Calculated properties

Ni2PtI9 (P3)
functional: MACE-MPA-0 (machine-learned potential)
mean atomic volume: 33.1 Å³ per atom

tetragonal As4 Cd1 In2 Sn1 (I-42m, No. 121)
functional: PBEsol+D3(BJ)
mean atomic volume: 27.1 Å³ per atom

orthorhombic Mg1 Se2 Te2 Zn3 (Cmm2, No. 35)
functional: r2SCAN-L
mean atomic volume: 26.6 Å³ per atom

CuHg3Co4S8 (R-3m)
functional: r2SCAN
mean atomic volume: 17.6 Å³ per atom

orthorhombic Ba1 Fe2 P4 Rh2 Sr1 (C222, No. 21)
functional: PBEsol
mean atomic volume: 17.7 Å³ per atom

monoclinic Al1 As5 B2 Ga2 (Cm, No. 8)
functional: PBEsol
mean atomic volume: 18.8 Å³ per atom

orthorhombic Al1 Ca1 Ga1 Ni2 (F222, No. 22)
functional: PBEsol
mean atomic volume: 16.2 Å³ per atom

tetragonal B2 C2 Ca1 (I4/mcm, No. 140)
functional: GAM
mean atomic volume: 10.7 Å³ per atom

tetragonal Ba1 Bi1 Ca2 Pb1 S1 Sb1 (I4mm, No. 107)
functional: PBEsol
mean atomic volume: 32.9 Å³ per atom

orthorhombic Ba1 La2 Ni2 O8 Sr1 (Amm2, No. 38)
functional: PET-OMAD-S (machine-learned potential)
mean atomic volume: 13.2 Å³ per atom

tetragonal Cu2 In1 Rh1 (I-4m2, No. 119)
functional: PBEsol
mean atomic volume: 14.0 Å³ per atom

NdP (Fm-3m)
functional: r2SCAN
mean atomic volume: 25.6 Å³ per atom
lab value: volume 24.72 Å³/atom (diffraction)

orthorhombic Au1 Co1 In1 Ni5 (Immm, No. 71)
functional: PBEsol
mean atomic volume: 12.4 Å³ per atom

PdSeO3 (P21/m)
functional: LDA
mean atomic volume: 13.5 Å³ per atom
lab value: volume 15.14 Å³/atom (193 K, diffraction)

rhombohedral Al1 Ga1 In1 O6 Sc1 (R3, No. 146)
functional: MS0
mean atomic volume: 10.4 Å³ per atom

orthorhombic B1 N1 Ti2 (Cmcm, No. 63)
functional: r2SCAN
mean atomic volume: 10.1 Å³ per atom

rhombohedral Li1 S2 Y1 (R-3m, No. 166)
functional: SG4
mean atomic volume: 19.5 Å³ per atom

BaAl2Po4 (I422)
functional: PET-MAD-S 1.6 (machine-learned potential)
mean atomic volume: 38.7 Å³ per atom

orthorhombic Al1 Ir2 Mg2 (Immm, No. 71)
functional: PBEsol
mean atomic volume: 16.7 Å³ per atom

Co2PdAu6 (C2/m)
functional: HSE06
mean atomic volume: 16.4 Å³ per atom

orthorhombic Ga3 Pt5 (Pbam, No. 55)
functional: HSE06
mean atomic volume: 14.8 Å³ per atom
lab value: Ga3 Pt5 (Cmmm): volume 14.74 Å³/atom (diffraction)

tetragonal Ge4 Mo1 W1 (P4/mmm, No. 123)
functional: PBEsol
mean atomic volume: 14.9 Å³ per atom

Pd2Al (Pnma)
functional: PET-OMAD-S (machine-learned potential)
mean atomic volume: 14.1 Å³ per atom

tetragonal Ag1 As1 O4 Zn1 (I-4, No. 82)
functional: HSE06
mean atomic volume: 15.2 Å³ per atom